First-principles data

Compound  Symmetry  Case  Theory  Remark  top zone-centre optical mode [cm^-1]  experiment
Al4NP2Bi  Pmm2  -  PBEsol  without LO-TO splitting  520  -
BaHgSe2  Amm2  +1% uniaxial deformation along [100]  PBEsol  without LO-TO splitting  231  -
VIr2Zn  P4/mmm  -  PET-MAD-S 1.6 (machine-learned potential)  without LO-TO splitting  301  -
Fr2SbIBr4  I4mm  -  PET-MAD-S 1.6 (machine-learned potential)  without LO-TO splitting  198  -
CdSnAsSb  R3m  -  HSE12  without LO-TO splitting  237  -
ZrNbWPd  Immm  +1% uniaxial deformation along [010]  PBEsol  without LO-TO splitting  247  -
Mg2Al2Te4Se  P-3m1  +1% [1-100] uniaxial strain, lateral dimensions fixed  rVV10  without LO-TO splitting  386  -
wurtzite CdS  -  +2% uniaxial deformation along [0001]  r2SCAN  without LO-TO splitting  292  CdS (F-43m): highest zone-centre phonon = 246 cm⁻¹ (film, 4.1 nm, 100 K, in situ resonant Raman)
AgGa4AlSe8  P-42m  -  SevenNet-l3i5 (machine-learned potential)  without LO-TO splitting  357  -
D022 TaAl3  -  (100) plane strained biaxially by -0.5%  r2SCAN  without LO-TO splitting  371  -
Nb3RuMo4  P4/mmm  -  r2SCAN  without LO-TO splitting  255  -
Sc2Zr2CoNiZn2  I4mm  at 8 GPa  PET-OMat-S (machine-learned potential)  without LO-TO splitting  276  -
GeO2  Ima2  +1% uniaxial strain along [100]  r2SCAN  without LO-TO splitting  997  unstrained GeO2 (rutile, P42/mnm): highest zone-centre phonon = 870 cm⁻¹ (B2g Raman)
MgV3N  Pm-3m  -  SevenNet-0 (machine-learned potential)  without LO-TO splitting  563  -
AgCuMgSnTe4  I-4  +1% uniaxial deformation along [001]  MACE-MPA-0 (machine-learned potential)  without LO-TO splitting  226  -
TiSnO4  I-4m2  (001) plane strained biaxially by +4.5%  PBEsol  without LO-TO splitting  650  -